crystal, symmetry, system, experimental value, theory, remark, result
HgIn2, -, "(100) slab, about 9 Å thick, with zinc in place of the outermost mercury", -, vdW-DF-cx, -, calculated E_gap 0.00 eV
4Ha-NbSe2, -, "atomically thin sheet, 2-layer-thick film", -, r2SCAN meta-GGA, -, electronic density of states near the Fermi level (within about 0.2 eV) 0.889 states/eV per atom
MoSi4W, "Cmmm, No. 65", "(100) facet, film 11.2 angstroms in thickness", -, GGA-PBEsol, -, electronic density of states near the Fermi level (within about 0.2 eV) 0.400 states/eV per atom
Li3InCo2O6, C2/m, -, -, PBE+U, -, V/N 9.3 Å^3/atom
As2GaIn4Sb3, "R3m, No. 160", -, -, GGA-PBE, -, bulk modulus K 41 GPa
NaLi2Ag2F5, Imm2, -, -, vdW-DF, -, V/N 13.6 Å^3/atom
CdO6SnTiZn, "R3, No. 146", -, -, DFT-LDA, doubtful, directional harmonic mean hole mass ⟨1/m_h*⟩⁻¹ 2.199 m0
C3Hf4N, "R-3m, No. 166", "(11-20) facet, film 4.9 angstroms in thickness", -, DFT-LDA, -, electron work function 3.86 eV
HfSnSe4, P2/m, -, -, r2SCAN meta-GGA, -, electronic density of states near the Fermi level (within about 0.2 eV) 0.158 states/eV per atom
CNTi2, "P-1, No. 2", "neutral C vacancy (V_C), 32-atom host supercell", -, r2SCAN meta-GGA, -, electronic density of states near the Fermi level (within about 0.4 eV) 0.300 states/eV per atom
SiSn, "R3m, No. 160", "Bi atom occupying a Sn lattice site (Bi_Sn) (next to 4 Sn), on 1 of 16 sublattice sites", -, GGA-PBEsol, -, electronic density of states near the Fermi level (within about 0.4 eV) 0.186 states/eV per atom
HfNbSe4, -, atomically thin sheet, -, GGA-PBE, -, electron work function 5.00 eV
Sm, P63/mmc, -, volume 33.79 Å³/atom (diffraction), SevenNet-l3i5 (machine-learned potential), -, V/N 34.3 Å^3/atom
As2Na2Pd, "Cmcm, No. 63", "(100) facet, film 6.0 angstroms in thickness", -, GGA-PBE, -, electron affinity (EA) 2.17 eV
CuPt-ordered AlAs2Ga, "R3m, No. 160", "(11-20) facet, film 18.0 angstroms in thickness", -, r2SCAN meta-GGA, -, valence band maximum below the vacuum level 5.38 eV
A-type Y2O3, P-3m1, -, Y2O3 (Ia-3): volume 14.81 Å³/atom (diffraction), DFT-LDA, -, V/N 12.8 Å^3/atom